Simulation summary

rock-salt lanthanum monosulfide (space group Fm-3m) was studied in DFT-r2SCAN, where its shear modulus (isotropic average) equals 41.3 GPa, its E (polycrystalline average) equals 107 GPa, its aggregate Poisson's ratio equals 0.290, its elastic stiffness coefficient c$_{11}$ equals 201 GPa, its elastic stiffness coefficient c$_{12}$ equals 26.6 GPa and its elastic stiffness coefficient c$_{13}$ equals 26.6 GPa.
α-manganese molybdate was studied in SCAN (remark: in its own antiferromagnetic order), where its net magnetic moment μ equals 0.00 Bohr magnetons per atom.
gadolinium cuprate (space group I4/mmm) was studied in DFT-r2SCAN, where its V/N equals 12.8 Å³ per atom. Measurements on it find a volume of 12.75 Å³/atom (diffraction).
Within vdW-DF2, Fe2P-type dinickel phosphide is found to have a cell parameter a of 6.035 Å and a unit-cell parameter c of 3.516 Å. In experiments on Ni2P (P-62m), a = 5.862, c = 3.367 Å (hexagonal).
Hg$_{3}$AsS$_{4}$Cl (space group P6$_{3}$mc) was studied in revTPSS, where its E$_{f}$ equals -0.23 eV atom⁻¹.
BaV$_{2}$O$_{8}$Se (space group Pnma) (geometry: r2SCAN) was studied in mBJ, where its theoretical E$_{gap}$ equals 2.49 eV. Experiment gives it a band gap of 2.13 eV (powder, UV-vis diffuse reflectance).
cubic strontium titanate was studied in r2SCAN+D4, where its V/N equals 11.9 Å³ per atom. In experiments on it, the volume is 11.91 Å³/atom (diffraction).
Heusler SnZrPd$_{2}$ was studied in DFT-PBEsol, where its E$_{f}$ equals -0.77 eV atom⁻¹.